Computed values

Compound	Symmetry	Case	expt.	Theory	Remark	Result
Co2O8P2Sr (0 0 1)	P-1	top layer O, then Co	-	r²SCAN+U	-	surface energy 0.62 J m⁻²
fischesserite Ag3AuSe2	-	silver on the gold site, in the growth regime where the defect forms most readily	-	r²SCAN with HSE06 band edges	-	formation energy for E_F in the middle of the band gap 0.00 eV
I4MnSn	C2/m	-	-	r²SCAN+U+rVV10	-	exfoliation energy per unit area 12.0 meV/Å²; per-atom exfoliation energy 65 meV atom⁻¹; E_exf (lower-energy stacking) 12.2 meV/Å²
AsCaNi (10-10)	P-6m2	top layer Ni, then As and, on the other side, top layer Ca, then As	-	r2SCAN meta-GGA	-	average surface energy of the two slab faces 1.23 J m⁻²; mean direction-averaged surface stress (tensile positive) 0.8 N/m
Cu2Mg	P63/mmc	-	Cu2Mg (Fd-3m): formation enthalpy -0.1316 eV/atom (calorimetry)	r2SCAN meta-GGA	-	heat of formation -0.12 eV atom⁻¹
Fe6Ga6Y (0 1 1)	Immm	top layer 2 Ga, then Fe	-	r2SCAN meta-GGA	-	work function Φ 4.67 eV
Ca4P2Te	I-42d	(110) surface, ending in half a plane of Te over Ca	-	r²SCAN+rVV10	-	average surface energy of the two slab faces 0.92 J m⁻²; offset of the empty surface band minimum below the bulk CBM 0.82 eV; mean direction-averaged surface stress (tensile positive) -0.4 N/m
wurtzite AlN	P63mc	Pd on Al's site	-	DD-RSH-CAM	-	(-2/-1) level relative to the valence band maximum 4.22 eV; (-2/-1) level's depth below the conduction band minimum 2.26 eV; (-3/-2) level relative to the valence band maximum 5.25 eV; (-3/-2) level's depth below the conduction band minimum 1.22 eV
AsB2P	P-4m2	beryllium incorporated on the boron sublattice	-	DD-RSH-CAM	-	(-1/0) level relative to the valence band maximum 0.06 eV; (-1/0) level's depth below the conduction band minimum 1.73 eV
Mn3Pd5	Cmmm	isolated Sr impurity	-	r2SCAN meta-GGA	it replaces Mn	dissolution energy at saturation 1.73 eV; solute-induced volume change 15.5 Å³ per solute atom
B2Ga2O7Sr (1 1 1)	Cmcm	top layer a half-occupied layer of O, then GaB, O, a half-occupied layer of O and O	-	r2SCAN meta-GGA	-	surface energy 1.09 J m⁻²
B20 NiSi	P213	(110) surface, ending in Si over NiSi	-	r2SCAN meta-GGA	-	mean of the two principal surface stresses (tension positive) 3.6 N/m
NaPZn	P4/nmm	aluminum incorporated on the zinc sublattice, in the growth regime where the defect forms most readily	-	r²SCAN with HSE06 band edges	-	formation energy E_f of the defect with charge +1 for a Fermi level at the top of the valence band -0.58 eV; formation energy E_f of the defect with charge 0 for a Fermi level at the top of the valence band 1.17 eV
zircon-type lutetium orthovanadate	-	interchange of one Lu atom and one V atom, charge: 0	-	r2SCAN meta-GGA	-	swap energy ΔE_swap for two nearby atoms 6.58 eV
V2O3	Iba2	(111) surface, ending in 3 O over 2 O	-	r²SCAN+U	-	surface energy 1.15 J m⁻²
Cd3S2Se	Fdd2	hydrogen interstitial, in the growth regime where the defect forms most readily	-	r²SCAN+rVV10 with HSE06 band edges	further charges may be stable	formation energy E_f of the defect with charge +1 for a Fermi level at the top of the valence band 0.30 eV; formation energy E_f of the defect with charge -1 for a Fermi level at the top of the valence band 3.84 eV